Task: estimate the BEEF-vdW result for neutral Ga on the Ge site (Ga_Ge) (site 2 of 3) in La2Cu3GaGe4 [P-4m2, No. 115] (30-atom cell).
Answer: N(E) within ~0.4 eV of E_F 0.296 states/eV per atom

Task: estimate the HSE result for ordered Cd0.625Hg0.375Te [Cm, No. 8].
Answer: calculated widest band gap in the vicinity of the Fermi level 0.752 eV and calculated electronic gap between occupied and empty levels 0.752 eV

Task: estimate the HISS result for a Hf-for-Ta substitution (Hf_Ta) (6-fold site) in ZrTa2 [P63/mmc, No. 194] (1 in 24).
Answer: N(E) within ~0.4 eV of E_F 1.396 states/eV per atom

Task: estimate the OFR2 result for Cs3HSe2O8 [C2/m, No. 12].
Answer: atomic volume 18.9 A^3/atom
Experiment gives Cs3HSe2O8 (P21/m) a volume of 18.91 Å³/atom (diffraction).

Q: What does GGA-PBEsol give for a Cl-for-F substitution (Cl_F) in CaTiF6 [Fm-3m, No. 225] (1 in 24)?
A: The substitution energy E_sub is 2.79 eV.

Q: What does r2SCAN+rVV10 give for Cr substituting for Nb in 2H-NbSe2 [P63/mmc] (1 in 8) (remark: doubtful: the cells may be in different spin or electronic states, so their differences needn't come from the stated change)?
A: The substitution energy E_sub is 0.87 eV.

Q: What does GGA-PBEsol give for Hf2PtGa2 [C2/m, No. 12]?
A: The atomic volume is 17.6 A^3/atom.

Q: What does r2SCAN+D4 give for a nanosheet of Al2S2Se [C2/m, No. 12] (1 layer) (remark: doubtful: it includes the strain energy of another functional's geometry)?
A: The formation enthalpy is -1.08 eV per atom.

Task: estimate the DFT-LDA result for Mg2Pd3As2 [C2/m].
Answer: calculated bandgap 0.00 eV

Task: estimate the r²SCAN result for the (100) surface of MgPtPd4 [Cmmm] (7.8 Å film).
Answer: work function Φ 4.71 eV

Task: estimate the r²SCAN result for a neutral Si vacancy (site 4 of 6) in Si3Ge2Sn [P1] (48-atom cell) (remark: doubtful: a label or description may not fit the structure that was computed).
Answer: average outward breathing displacement of the defect's nearest neighbours -0.577 Å

Q: What does HSE give for a Re-for-W substitution (Re_W) in LuWO4 [P2/c, No. 13] (1 in 4) (remark: doubtful: the cell isn't fully relaxed)?
A: The N(E) within ~0.4 eV of E_F is 0.009 states/eV per atom, the net spin magnetic moment per cell is 1 μ_B and the largest single-site spin moment (m_max) is 1.672 μ_B.

Task: estimate the DFT-LDA result for Sc2AlN3 [C2/m, No. 12] (remark: doubtful: it includes the strain energy of another functional's geometry).
Answer: formation enthalpy -2.24 eV per atom

Q: What does GGA-PBEsol give for P substituting for Se (site 1 of 3) in Sc4SSe5 [C2/m] (1 in 15) (remark: doubtful: it relaxed to a cell whose proportions differ from the given one's by over 8%)?
A: The N(E) within ~0.4 eV of E_F is 0.218 states/eV per atom.

Q: What does r²SCAN give for Cs2TlAs [Amm2, No. 38]?
A: The calculated bandgap is 0.47 eV.

Task: estimate the GGA-PBEsol result for BaAu2Bi4 [P42/mnm, No. 136].
Answer: formation enthalpy -0.35 eV per atom

Task: estimate the GGA-PBEsol result for neutral Pt on the Cu site (Pt_Cu) (site 1 of 2) in FePtCu2 [I-4m2, No. 119] (32-atom cell) (remark: doubtful).
Answer: net spin magnetic moment per cell 26.67 μ_B

Task: estimate the HSE12 result for Cd3Zn5Se4Te4 [R3m].
Answer: calculated widest band gap in the vicinity of the Fermi level 1.200 eV and calculated electronic gap between occupied and empty levels 1.200 eV

Task: estimate the r²SCAN result for a neutral Ca vacancy (V_Ca) in Ba3CaAu [Pm-3m, No. 221] (35-atom cell, from the pure elements).
Answer: formation enthalpy 0.40 eV

Q: What does SevenNet-l3i5 (machine-learned potential) give for Sr4Ir2CoPt [Pm]?
A: The ΔH_mix relative to Sr2IrPt (R3m) and Sr2IrCo (R3m) is -12.13 meV per atom.

Task: estimate the MACE-MPA-0 (machine-learned potential) result for Cs2Rb2Ag2PAs [Pm].
Answer: atomic volume 34.7 A^3/atom

Task: estimate the r²SCAN result for Fe2Pd8Ag [C2/m].
Answer: N(E) within ~0.4 eV of E_F 0.652 states/eV per atom, spin polarization around the Fermi energy -47.60 %, Hill-averaged shear modulus G_H 55.59 GPa, E_Hill 150.2 GPa, largest single-site spin moment (m_max) 3.555 μ_B and Voigt-Reuss-Hill Poisson ratio ν_VRH 0.351

Q: What does HSE give for Zr3Ir2AuAl3 (10-10) [P-62m, No. 189] (12.6 Å film) (remark: doubtful: it includes the strain energy of another functional's geometry)?
A: The γ_surf is 2.28 J/m².

Q: What does DD-r2SCANH give for a neutral O vacancy (4-fold site) in Sc2SiO5 [I41/amd] (32-atom cell) (remark: doubtful: the moment doesn't fit the electron count, so bands are partly filled on this k-mesh)?
A: The calculated widest band gap in the vicinity of the Fermi level is 3.417 eV, the calculated electronic gap between occupied and empty levels is 0.000 eV, the net spin magnetic moment per cell is 0.750 μ_B and the largest single-site spin moment (m_max) is 0.063 μ_B.

Q: What does DFT-LDA give for an In-for-Cd substitution (In_Cd) in CuCd2GaTe4 [I-42m, No. 121] (1 in 8) (remark: doubtful: it includes the strain energy of another functional's geometry)?
A: The substitution energy E_sub is 0.62 eV.

Task: estimate the vdW-DF-cx result for Ni substituting for Co in CoSi4 [P3121] (1 in 6).
Answer: N(E) within ~0.4 eV of E_F 0.242 states/eV per atom

Q: What does optB88-vdW give for a Sb-for-Bi substitution (Sb_Bi) in Sc4BiSe2 [P21/m, No. 11] (1 in 4)?
A: The N(E) within ~0.4 eV of E_F is 0.696 states/eV per atom.

Task: estimate the HSE12s result for Co substituting for Ag (site 2 of 3) in Ag4SiSe4 [Cm] (1 in 16).
Answer: calculated widest band gap in the vicinity of the Fermi level 0.448 eV, calculated electronic gap between occupied and empty levels 0.448 eV, net spin magnetic moment per cell 2 μ_B and largest single-site spin moment (m_max) 2.059 μ_B

Q: What does GGA-PBEsol give for a neutral Au vacancy (V_Au) in Mg2Pt5Au [Pbam, No. 55] (32-atom cell)?
A: The N(E) within ~0.4 eV of E_F is 0.747 states/eV per atom.

Q: What does HSE give for the (11-20) surface of CaCuAs [P-6m2] (4.1 Å film)?
A: The calculated direct band gap is 0.752 eV.

Task: estimate the r²SCAN result for MgPd3P [P-1].
Answer: a 3.943 Å, lattice parameter b 5.833 Å and lattice parameter c 6.913 Å

Task: estimate the DFT-LDA result for Rb2ZnAsH (0 1 0) [P21/m, No. 11] (8.4 Å film).
Answer: calculated direct band gap 1.115 eV